First-principles data

## Mo1 Te4 Zr1 (#187), +4.5% biaxial strain parallel to (0001)
rev-vdW-DF2 results
calculated band gap: 0.00 eV

## Au2 Cu1 In1 Sn4 (#10), [100] axis strained uniaxially by +1.5%
optB86b-vdW results
calculated band gap: 0.00 eV

## Na1 Nb1 S2 (#194), +3% biaxial strain parallel to (101̄0)
PBEsol results
calculated band gap: 0.44 eV

## rutile SnO₂ (#136), -1% biaxial strain parallel to (001)
WC results
calculated band gap: 0.62 eV
experiment: unstrained SnO2 (P42/mnm): band gap = 3.47 eV (298 K)

## C15 Laves phase BaPd₂ (#227), +0.8% biaxial strain parallel to (001)
r2SCAN results
calculated band gap: 0.00 eV

## C1 Mo1 N1 Ta1 (#156)
PBEsol results
calculated band gap: 0.00 eV

## stishovite (SiO₂), [110] axis strained uniaxially by +4.5%
PBE0@PBE results
calculated band gap: 7.80 eV
experiment: unstrained SiO2 (P42/mnm): optical gap = 8.75 eV (single crystal, 290 K, optical absorption threshold)

## Ge1 O6 Sn1 Zn2 (#146)
PBE results
calculated band gap: 1.63 eV